| Compound | Space group | Case | Method | Result | experiment |
|---|---|---|---|---|---|
| KNiCoF<sub>6</sub> (potassium nickel cobalt fluoride) | P4<sub>2</sub>/mmc, tetragonal | - | r2SCAN+U | net magnetic moment μ 0.00 μB per atom | - |
| cesium selenide | Fm-3m, cubic | - | HSE06 | calculated E<sub>gap</sub> 2.68 eV | - |
| Li2InAlS4 | I-4 | - | r2SCAN | r2SCAN electronic dielectric constant 4.35 | - |
| SrZrSiO<sub>5</sub> | C2/c, monoclinic | - | Slack's formula on r2SCAN's elastic constants | κ<sub>L</sub> (Slack, 300 K) 5.0 W/(m K) | - |
| LaCrOS2 | Pnma | - | r2SCAN+rVV10 | mass per unit volume 5.15 g/cm3; formation energy ΔE<sub>cp</sub> relative to the most competing phases -19 meV/atom; E<sub>coh</sub> per atom 5.72 eV/atom | - |
| TlAuTe2 | P4/mbm | - | r2SCAN | net magnetic moment μ 0.00 μB per atom | - |
| YBi<sub>2</sub>O<sub>4</sub>Cl | P4/mmm, tetragonal | - | HSE06 | calculated E<sub>gap</sub> 2.43 eV | band gap = 2.5 eV (powder, diffuse reflectance) |
| Pd15P2 | R-3 | - | r2SCAN | mass per unit volume 10.83 g/cm3; formation energy ΔE<sub>cp</sub> relative to the most competing phases 3 meV/atom; E<sub>coh</sub> per atom 4.29 eV/atom; DOS at E<sub>F</sub> 0.35 per eV per atom | - |
| K<sub>4</sub>GaCr<sub>2</sub>F<sub>12</sub> (potassium gallium chromium fluoride) | I4<sub>1</sub>md, tetragonal | - | r2SCAN | formation energy from the elements -3.04 eV/atom | - |
| CrTa<sub>2</sub>O<sub>6</sub> (chromium tantalum oxide) | P4<sub>2</sub>/mnm, tetragonal | - | r2SCAN | mass per unit volume 8.42 g/cm3; formation energy ΔE<sub>cp</sub> relative to the most competing phases 17 meV/atom; E<sub>coh</sub> per atom 6.89 eV/atom; DOS at E<sub>F</sub> 0.12 per eV per atom | - |
| CsNaMn2As2 | P4/nmm | transition: Néel | r2SCAN+rVV10 fit to orders | mean-field Néel temperature T_N from energy mapping 1335 K; Weiss temperature θ from a fit to spin-configuration energies -2131 K; magnon bandwidth from energy mapping 157 meV; spin-wave velocity v<sub>sw</sub> from exchange constants fitted to different magnetic orders 47.6 km s⁻¹ | - |
| PdTi<sub>2</sub>O<sub>6</sub> (palladium titanium oxide) | P-31m, trigonal | - | r2SCAN+rVV10 | cell volume per atom 11.5 Å^3/atom | - |